Crystal, Method, Remark, top zone-centre optical mode [cm^-1], expt.
B2 TlCl, PBE, too near zero to be told from an imaginary frequency; without LO-TO splitting, 18, zone-centre TO phonon = 63 cm⁻¹ (infrared reflectivity oscillator fit)
NaCl-type BaO, optB86b-vdW, without LO-TO splitting, 103, highest zone-centre phonon = 146 cm⁻¹ (infrared TO mode)
rocksalt NiO, rVV10, without LO-TO splitting, 336, "highest zone-centre phonon = 399 cm⁻¹ (at room temperature, by infrared reflectivity, on a single crystal)"
3C-GaP, PBE0, without LO-TO splitting, 364, "highest zone-centre phonon = 367.3 cm⁻¹ (zinc blende, 300 K, Raman scattering)"